DFT results

| formula | symmetry | system | functional | remark | average volume per atom [Å^3/atom] | experimental value |
|---|---|---|---|---|---|---|
| BaCaTi2O6 (barium calcium titanium oxide) | P4/mmm | - | DFT-PBEsol | - | 11.9 | - |
| CdHgS2 | P3m1 | - | DFT-PBEsol | - | 25.1 | - |
| ordered Ge0.875Si0.125 | Pmm2 | - | Tersoff (force field) | - | 22.3 | - |
| WMoSe3Te | P3m1 | - | SevenNet-l3i5+D3(BJ) (machine-learned potential) | - | 21.1 | - |
| intermetallic Co4TiAl3 | Im-3m | - | DFT-r2SCAN | - | 11.8 | - |
| RuIrGeSi | P4mm | - | SevenNet-0 (machine-learned potential) | doubtful: it relaxed to a cell whose proportions differ from the given one's by over 8% | 14.4 | - |
| ZrTi3Si2Ge2 | Pm | (010)-plane biaxial strain: +1.6% | MACE-MPA-0 (machine-learned potential) | - | 16.5 | - |
| willemite-II silicon nitride | - | (111)-plane biaxial strain: -3% | GFN1-xTB (tight binding) | - | 10.0 | unstrained Si3N4 (P63/m): volume = 10.42 Å³/atom (diffraction) |
| rock-salt indium monotelluride | - | - | PET-MAD-S 1.6 (machine-learned potential) | - | 30.3 | volume = 29.22 Å³/atom (diffraction) |
| CuV2S4 | Fd-3m | - | DFT-PBEsol | - | 16.5 | - |
| ordered Sr0.5Ca0.5 | R-3m | - | DFT-PBEsol | - | 46.0 | - |
| Mg2AsBr | R3m | - | MACE-MPA-0 (machine-learned potential) | - | 29.3 | - |
| tetragonal lead titanate | - | (001)-plane biaxial strain: +2.4% | r²SCAN+rVV10 | - | 12.6 | unstrained PbTiO3 (P4mm): volume = 12.66 Å³/atom (90 K, diffraction) |
| intermetallic Li2AuGa | F-43m | under 15 GPa | MS2 | - | 12.4 | Li2AuGa (F-43m) at ambient pressure: volume = 14.81 Å³/atom (diffraction) |
| ordered Al0.5In0.5N | Cm | - | MACE-MPA-0 (machine-learned potential) | - | 13.1 | - |
| CuPt-ordered In0.5Ga0.5P | R3m | (0001)-plane biaxial strain: -1.5% | DFT-PBEsol | - | 22.2 | - |